First-principles data

- ScHfAu$_{2}$ (space group Fm$\bar{3}$m): DFT-PBEsol (remark: without LO-TO splitting) maximum zone-center phonon frequency (no LO-TO splitting) 199 cm^-1
- Zn$_{2}$CdHgS$_{3}$Se (space group Amm2), +1.5% isotropic strain within the (100) plane: DFT (r2SCAN) (remark: without LO-TO splitting) maximum zone-center phonon frequency (no LO-TO splitting) 292 cm^-1
- BaCa$_{5}$Sr$_{2}$Ta$_{4}$O$_{18}$ (space group P$\bar{6}$): DFT-PBEsol volume 14.8 Å^3/atom
- RbKAuBi (space group Ama2): DFT-PBEsol average electron effective mass 0.22 m0
- NbIr$_{3}$ (space group Pm$\bar{3}$m), uniaxially strained by +3% along [110]: rev-vdW-DF2 volume 15.2 Å^3/atom [lab value: unstrained NbIr3 (Pm-3m): volume = 14.75 Å³/atom (diffraction)]
- Y$_{2}$In$_{2}$S (space group R$\bar{3}$m), +1% isotropic strain within the (0001) plane: DFT (r2SCAN) volume 26.9 Å^3/atom
- NbTe$_{2}$Br$_{2}$ (space group P$\bar{1}$), +4.5% biaxial strain parallel to (001), zero out-of-plane strain: PET-OMat-S+D3(BJ) (machine-learned potential) (remark: without LO-TO splitting) maximum zone-center phonon frequency (no LO-TO splitting) 248 cm^-1
- rubidium hydride (RbH) (space group P6$_{3}$/mmc): DFT-PBEsol mean electronic dielectric constant ε$_{∞}$ 2.984, directionally averaged long-wavelength refractive index 1.727, birefringence (n$_{e}$ − n$_{o}$) 0.030
- Sc4Ir3 (space group R-3m): DFT-PBEsol volume 18.2 Å^3/atom
- Ba$_{2}$AsPS$_{6}$ (space group R3): rev-vdW-DF2 volume 26.6 Å^3/atom
- Sc$_{2}$PBi (space group P6$_{3}$/mmc), 0.5 GPa: MACE-MPA-0 (machine-learned potential) (remark: without LO-TO splitting) maximum zone-center phonon frequency (no LO-TO splitting) 324 cm^-1
- Ge$_{3}$S$_{4}$Te$_{2}$ (space group P3m1): rVV10 volume 23.3 Å^3/atom